Simulation summary

With r2SCAN+rVV10, we obtain for Ga₄GeTe₃ (space group Pm-3m) a net magnetic moment of 0.00 μB/atom.
Calculations on Sc₃Zn₃N (space group Fd-3m) with Meep, on r2SCAN yield a wire-grid extinction ratio at 365 nm of 25.6 dB and a wire-grid transmittance at 365 nm of 65 %.
With r2SCANh, we obtain for Bi₆MoO₁₂ (space group R-3) an electronic permittivity of 6.02, a lowest optical vibration at Γ of 55 cm⁻¹ and a highest vibration at Γ, with the longitudinal shift of 798 cm⁻¹.
Calculations on PbTi₂O₆ (space group C2/m) with harmonic phonons in HSE06 (as a correction to r2SCAN's) yield a mean phonon frequency by HSE06 of 370 cm⁻¹, a zero-point energy by HSE06 of 68.9 meV per atom, a lowest phonon among the waves that double the cell (negative if imaginary) by HSE06 of 54 cm⁻¹, a top of the phonon spectrum by HSE06 of 874 cm⁻¹, a root-mean-square displacement of Ti along one axis at 0 K by HSE06 of 0.0384 Å and a mean force constant of Ti by HSE06 of 367 N/m.
With r2SCAN+rVV10, we obtain for a (100)-oriented CuInSiTe₄ surface (space group I-4) a surface energy of 0.49 J/m2.
Calculations on CuMg₂GaSe₄ (space group I-42m) with a fit to the RPA's screening (on r2SCAN's bands) yield an inverse range of the screening of 1.17 Å⁻¹.
With HSE06 hybrid DFT, we obtain for Na₆MgCl₈ (space group Fm-3m) a calculated band gap of 6.66 eV.
Calculations on BiScO₄ (space group P2/c) with r2SCAN+rVV10 yield a bulk modulus of 153 GPa.
Calculations on vanadium dioxide(B) with r2SCAN, at 300 K with vibrations yield a volume at 300 K with vibrations by r2SCAN of 11.35 Å³ per atom. Measurements on it find a volume of 11.42 Å³/atom (diffraction).
With anisotropic Eliashberg theory in r2SCAN, we obtain for Tc2Si (space group I4/mmm) a superconducting temperature by anisotropic Eliashberg theory in r2SCAN, with any correction for spin-orbit coupling of 1.3 K.
With r2SCAN+rVV10, we obtain for zinc-blende calcium telluride a largest coupling of a longitudinal thickness vibration of 3.6 %, a largest longitudinal piezoelectric strain coefficient of 21.5 pC/N, a largest longitudinal piezoelectric stress coefficient of 0.27 C/m², a largest transverse coefficient e31,f of a clamped film of 0.31 C/m², a largest longitudinal piezoelectric voltage coefficient of 347.9 mV m/N and a largest harvesting figure e31,f²/ε of 1.8 GPa.
With G0W0 from r2SCAN (with r2SCAN's spin-orbit coupling added), we obtain for Ca₅Al₂As₆ (space group Pbam) a calculated least direct gap by G0W0 with spin-orbit coupling of 1.21 eV and a calculated excess of the least direct gap over the band gap by G0W0 with spin-orbit coupling of 0.00 eV.
With r2SCAN+rVV10, we obtain for Sb₄TeS₂ (space group R-3m) a density of 5.74 g/cm³, an energy above competing phases of 84 meV/atom, a cohesive energy of 2.93 eV/atom and a states at Fermi level of 0.05 per eV per atom.
With r2SCAN, for the best-conducting or the mean polarisation, we obtain for HoGeSi (space group Cmcm) (remark: above a zero of ε1 at 3.13 eV that is too damped to count) an energy of the lowest plasmon for the best-conducting or the mean polarisation of 15.80 eV.
Calculations on niobium oxide arsenate (space group C2/c) with the Bethe-Salpeter equation for an X-ray absorption spectrum (on r2SCAN's bands) (remark: at one of O's 3 sites) yield a cross-section at the first peak of the O K edge by the Bethe-Salpeter equation of 2.12 Mb.
Calculations on Y₄C₂F (space group R-3m) with HSE06 hybrid DFT yield a volume of 19.1 Å³/atom.